formula, symmetry, system, lab value, functional, remark, calculated band gap [eV]
Zn3Ge3P3Sb2As, Cm, -, -, HSE, -, 0.47
Ru2Al3, I4/mmm, +1% uniaxial strain along [100], -, r²SCAN+rVV10+SOC, -, 0.00
Be2Zn3S2Te3, R3m, -, -, HSE, -, 1.59
LaPtZnAl2, I4mm, on the lattice of SrPtZnAl2, -, GGA-PBEsol, -, 0.00
PtTe2, P-3m1, "-2.4% biaxial strain in the (0001) plane, other dimensions held", "PtTe2 (layered 1T, P-3m1): band gap 0.5 eV (monolayer, scanning tunneling spectroscopy)", GGA-PBEsol, -, 0.00
Zr3Mn3Co3SiGe2, Imm2, -, -, optB88-vdW, doubtful: the gap is so narrow that the bands may be crossed or inverted, 0.11
Sc2GaN3, I4/mmm, +2% biaxial strain in the (001) plane, -, DD-RSH-CAM, -, 1.77
ZnBeSe2, I-42d, -, -, GGA-PBEsol, -, 2.51